Calculated properties

| compound | symmetry | functional | computed Eg [eV] | measured |
|---|---|---|---|---|
| C30H24CuN6O10S2 | P-1 | HSE06 | 2.12 | - |
| CaCu8Sb4 | I4/m | r2SCAN | 0.00 | - |
| LiTlPaTe₃ | No. 11 | r2SCAN+rVV10 | 0.69 | - |
| Na2Se2 | P-62m | HSE06 | 0.82 | - |
| NiZrSnSe3 | Cmcm | HSE06 | 0.00 | - |
| IOF₃ | No. 19 | GW (G₀W₀@r2SCAN) | 6.35 | - |
| Sc₅Sb₂As₂ | No. 64 | r2SCAN | 0.00 | - |
| TlMnPuBr₆ | No. 163 | HSE06 | 3.08 | - |
| Na₂In₂B₂P₄O₁₆(OH)₂ | No. 14 | HSE06 | 6.30 | - |
| MnTi₂Te₆ | No. 164 | HSE06 | 0.00 | - |
| Ni₇UO₂(BO₄)₂(BO₃)₂ | No. 58 | HSE06 | 2.32 | - |
| Ta₂Rh₅Ga | No. 55 | r2SCAN | 0.00 | - |
| CaSiN₂ | No. 64 | HSE06 | 3.42 | CaSiN2 (orthorhombic, Pbca): optical gap = 4.16 eV (powder, diffuse reflection spectrum) |
| KPbVO4 | Pnma | HSE06 | 4.54 | - |
| Pb₄CdTe₅ | No. 139 | HSE06 | 0.64 | - |
| K₄YNp₃O₁₂ | No. 229 | HSE06 | 2.69 | - |
| HfZn₃ | No. 63 | r2SCAN | 0.00 | - |
| Ni₂SbTe₃ | No. 12 | HSE06 | 0.00 | - |
| MgMnAlS₄ | No. 74 | HSE06 | 0.00 | - |
| ZrAsSe | No. 129 | r2SCAN | 0.00 | - |
| LaAu₉Bi₂ | No. 166 | HSE06 | 0.00 | - |
| NaOsO₃ | No. 62 | HSE06 | 1.69 | band gap = 0.1 eV (extrapolated to 0 K, by optical conductivity) |
| V4GaSn | P4/mmm | r2SCAN | 0.00 | - |
| Y₂Co₂Zn | No. 127 | r2SCAN | 0.00 | - |
| GeO₂ | No. 20 | HSE06 | 5.51 | GeO2 (rutile, P42/mnm): band gap = 4.68 eV (10 K, optical absorption) |
| C₆H₈Cl₂CuN₄ | No. 2 | HSE06 | 3.35 | - |
| CsMnHfS₃ | No. 63 | HSE06 | 0.00 | - |
| Fr₂LiCeCl₆ | No. 225 | HSE06 | 4.84 | - |
| YSc2Al3 | P4/mmm | r2SCAN | 0.00 | - |
| CaV₂O₄ | No. 11 | HSE06 | 2.67 | CaV2O4 (Pnma): optical gap = 0.07 eV (onset of optical conductivity, optical conductivity from reflectivity) |
| VS₂ | No. 12 | HSE06 | 0.00 | - |
| AgTeSe₂ | No. 31 | r2SCAN+rVV10 | 0.00 | - |